Na3PuO4 (Fmmm): theory against experiment

Volume: measured: 13.32 Å³/atom (298 K, diffraction) | calculated: PBE0 13.16 Å³/atom; PET-OMat-S (machine-learned potential) 13.54 Å³/atom; DFT-PBEsol 13.02 Å³/atom